{"formula": "Ta2CrCN2", "sg": "No. 139", "xc": "HSE06", "calculated band gap [eV]": 0.00}
{"formula": "GaNiHf", "sg": "No. 189", "case": "-1.5% biaxial strain in the (0001) plane", "xc": "r2SCAN", "lattice constant a [Å]": 6.714, "lattice constant c [Å]": 3.449, "density [g/cm³]": 11.36, "mean distance to the nearest neighbour [Å]": 2.538, "shortest distance from Ni to its first shell of neighbours [Å]": 2.444, "longest distance from Ni to its first shell of neighbours [Å]": 2.725}
{"formula": "CrMgRbCl6", "sg": "No. 149", "case": "spins ferromagnetic", "xc": "HSE06", "calculated band gap [eV]": 4.17}
{"formula": "CdI2-type ZrTe2", "xc": "LDA", "volume [Å³/atom]": 27.3}
{"formula": "TiTa2Si2C5", "sg": "No. 156", "case": "P3m1 order with 20% unlike pairs", "xc": "PET-OMAD-S (machine-learned potential)", "volume [Å³/atom]": 12.3}
{"formula": "ZnCe3N", "sg": "No. 123", "case": "on the lattice of La3ZnN", "xc": "SevenNet-0 (machine-learned potential)", "elastic constant C44 [GPa]": 23.50, "Poisson's ratio (Hill average)": 0.271, "longitudinal speed of sound in a polycrystal [km/s]": 2.681, "transverse speed of sound in a polycrystal [km/s]": 1.502, "elastic Debye temperature [K]": 169.7}
{"formula": "CdRbCl3", "sg": "No. 221", "case": "on the lattice of RbMnCl3", "xc": "PBEsol", "bulk modulus [GPa]": 65}
{"formula": "orthorhombic FeSi2", "xc": "HSE06", "calculated smallest direct gap [eV]": 1.752, "hole mass (harmonic mean over directions) [m_e]": 0.263, "experiment": "smallest direct gap = 0.87 eV (β, single crystal, 300 K, p-type, from fit to temperature dependence, optical absorption), hole mass = 0.9 m_e (multi-band fit to Udono's measured conductivity)"}
{"formula": "Ba4Zr3S10", "sg": "I4/mmm", "case": "+3% uniaxial strain along [110]", "xc": "PBE0", "calculated smallest direct gap [eV]": 2.154, "energy relative to the unstrained cell [meV/atom]": 6.193, "uniaxial stress, positive in tension [GPa]": 2.514}
{"formula": "Al6N5Sb", "sg": "No. 146", "xc": "PBEsol", "hole mass (harmonic mean over directions) [m_e]": 0.916, "shear modulus (Hill average) [GPa]": 72.41, "Young's modulus (Hill average) [GPa]": 186.0, "elastic constant C11 [GPa]": 245.3, "elastic constant C12 [GPa]": 97.62}
{"formula": "GaAlSc2N4", "sg": "No. 6", "xc": "PBEsol", "shortest distance from N to its first shell of neighbours [Å]": 1.878, "longest distance from N to its first shell of neighbours [Å]": 2.150}
{"formula": "Ga3In2P5", "sg": "No. 44", "case": "+1.6% biaxial strain in the (100) plane", "xc": "r2SCAN", "hole mass (harmonic mean over directions) [m_e]": 0.229, "energy relative to the unstrained cell [meV/atom]": 5.984, "mean in-plane stress, positive in tension [GPa]": 2.635}